Simulation summary

Calculations on titanium dioxide (TiO2) in I41/amd, no. 141 with rigid-ion Morse (force field) yield a V/N of 23.3 A^3/atom. Experimentally, TiO2 (P42/mnm) has a volume of 10.39 Å³/atom (300 K, diffraction).

With BEEF-vdW, we obtain for cubic strontium germanate a 589 nm reflectivity of 13.33 %, a RI at 589 nm of 2.099, an extinction coefficient at 589 nm of 0.287, a RI at 193 nm of 2.296 and an extinction coefficient at 193 nm of 0.551.

Calculations on NbSSe in R3m, no. 160 (4/4 superlattice) with r²SCAN+D3(BJ) yield a c33 of 51.03 GPa, a c44 of 11.39 GPa and a Poisson's ratio (Hill) of 0.262.

Calculations on AlB2GaN3Sb in R3m, no. 160 (1/1 superlattice) with r²SCAN+rVV10 yield a V/N of 11.5 A^3/atom.

With HISS, we obtain for TaNbS4 in R3m (2 + 2 superlattice) a calculated E_gap of 0.00 eV.

Calculations on GdYIn2Al4 in P4/mmm (2 + 2 superlattice) with GGA-PBEsol yield a formation energy of -0.43 eV per atom.

With r²SCAN+SOC, we obtain for Cu3Pd in I4/mmm, no. 139 an electronic density of states near the Fermi level (within about 0.4 eV) of 0.313 states/eV per atom.

With PET-MAD-S 1.6 (machine-learned potential), we obtain for ordered LaGe0.25Si0.75 in Pmm2, no. 25 a V/N of 25.8 A^3/atom.